{"compound": "Rb₂SrSnTe₄", "space_group": "I4̄2m, no. 121", "method": "DFT (r2SCAN)", "V/N [Å³ per atom]": 39.8}
{"compound": "Ni2SiO4", "space_group": "Fd-3m", "system": "+3% biaxial strain in the (111) plane, other dimensions held", "experiment": "unstrained Ni2SiO4 (Pnma): ordered moment 2.08 μB (for Ni, 2 K, neutron powder diffraction)", "method": "DFT (r2SCAN)", "maximum site-projected spin moment [μ_B]": 1.693, "strain energy [meV per atom]": 25.40, "mean in-plane stress σ∥ (positive = tensile) [GPa]": 13.68}
{"compound": "GaBiTeSe", "space_group": "Cm, no. 8", "method": "MACE-MPA-0 (machine-learned potential)", "ΔHf [eV per atom]": -0.28}
{"compound": "InSnBi", "space_group": "F4̄3m, no. 216", "method": "RPA@r2SCAN", "ΔHf [eV per atom]": 0.16}
{"compound": "K₂AgRhH₆", "space_group": "P3̄m1, no. 164", "method": "DFT (r2SCAN)", "V/N [Å³ per atom]": 15.0}
{"compound": "Lu4Te5S", "space_group": "Pm", "method": "DFT (r2SCAN)", "ΔHf [eV per atom]": -1.65}
{"compound": "tantalum pentoxide (Ta₂O₅)", "space_group": "Cmmm, no. 65", "system": "input structure: Cmmm, No. 65", "experiment": "Ta2O5 (Amm2): band gap 4.0 eV (powder, diffuse reflectance)", "method": "DFT (PBEsol)", "calculated smallest valence-to-conduction band gap at the same k-point [eV]": 2.778}
{"compound": "Na₂AcYTe₄", "space_group": "P2/m, no. 10", "method": "DFT (PBEsol)", "harmonic average of the effective mass of holes over crystal directions [mₑ]": 0.382, "G_VRH [GPa]": 16.90, "modulus of elasticity (Hill average) [GPa]": 42.51, "maximum zone-centre phonon frequency ω_max of the modelled cell [cm-1]": 167.9, "Poisson's ratio (Voigt–Reuss–Hill average)": 0.258, "longitudinal acoustic velocity (polycrystalline average) [km/s]": 3.083}
{"compound": "Ba₂Cu₃O₅", "space_group": "Cmmm, no. 65", "method": "DFT (r2SCAN)", "density of states within about 0.2 eV of the Fermi energy [states/eV per atom]": 0.324, "G_VRH [GPa]": 47.66, "modulus of elasticity (Hill average) [GPa]": 124.1, "Poisson's ratio (Voigt–Reuss–Hill average)": 0.302, "longitudinal acoustic velocity (polycrystalline average) [km/s]": 5.264, "S-wave velocity of the polycrystalline material [km/s]": 2.804}
{"compound": "LuTiAl₆", "space_group": "P6̄m2, no. 187", "method": "MS1", "calculated VBM–CBM gap [eV]": 0.00}
{"compound": "AlGaP2O8", "space_group": "C2", "method": "GAM", "V/N [Å³ per atom]": 15.1}
{"compound": "Ag₃TaS₃Se", "space_group": "R3m, no. 160", "method": "DFT (r2SCAN)", "ΔHf [eV per atom]": -0.57}
{"compound": "CuS", "space_group": "P63mc", "system": "-2.4% biaxial strain in the (0001) plane", "method": "hybrid DFT (HSE06)", "remark": "doubtful", "strain energy [meV per atom]": 4.380}
{"compound": "MgScWO4", "space_group": "Imma", "method": "DFT (PBEsol)", "V/N [Å³ per atom]": 11.3}
{"compound": "Ba₂RhVO₆", "space_group": "Fm3̄m, no. 225", "method": "hybrid DFT (HSE06)", "remark": "doubtful", "harmonic average of the effective mass of holes over crystal directions [mₑ]": 2.182}
{"compound": "NbRu₅Al₄", "space_group": "P4/mmm, no. 123", "method": "hybrid DFT (HSE06)", "density of states within about 0.2 eV of the Fermi energy [states/eV per atom]": 0.405, "G_VRH [GPa]": 126.3, "modulus of elasticity (Hill average) [GPa]": 320.5, "C11 [GPa]": 418.2, "C12 [GPa]": 145.3, "C13 [GPa]": 135.6}
{"compound": "platinum disulfide (PtS₂)", "space_group": "P6₃mc, no. 186", "system": "+0.8% biaxial strain parallel to (0001)", "experiment": "unstrained PtS2 (P-3m1): volume 18.26 Å³/atom (diffraction)", "method": "r2SCAN+D3(BJ)", "V/N [Å³ per atom]": 19.3}
{"compound": "rock-salt TiN", "space_group": "Fm-3m", "experiment": "volume 9.49 Å³/atom (diffraction)", "method": "DFT (LDA)", "V/N [Å³ per atom]": 9.1}
{"compound": "Ti₃Zn₂Ga", "space_group": "P4/mmm, no. 123", "method": "DFT (PBEsol)", "min. optical phonon freq. at Γ (imag. as negative) [cm-1]": 107.6}
{"compound": "Mg₂Sb₃As", "space_group": "C2, no. 5", "method": "SevenNet-0 (machine-learned potential)", "ΔHf [eV per atom]": -0.16}
{"compound": "HfTaNbC3", "space_group": "P-3m1", "method": "DFT (PBEsol)", "bulk modulus B [GPa]": 304}
{"compound": "PdSnF₆", "space_group": "R3̄m, no. 166", "method": "DFT (r2SCAN)", "electron band mass [mₑ]": 0.59}
{"compound": "AuSb", "space_group": "Fm-3m", "method": "hybrid DFT (HSE06)", "density of states within about 0.2 eV of the Fermi energy [states/eV per atom]": 0.417, "average electron speed at the Fermi level [10⁵ m/s]": 14.40}
{"compound": "ZrTiAs", "space_group": "I4/mmm", "system": "at 15 GPa", "method": "MACE-MPA-0 (machine-learned potential)", "V/N [Å³ per atom]": 16.3}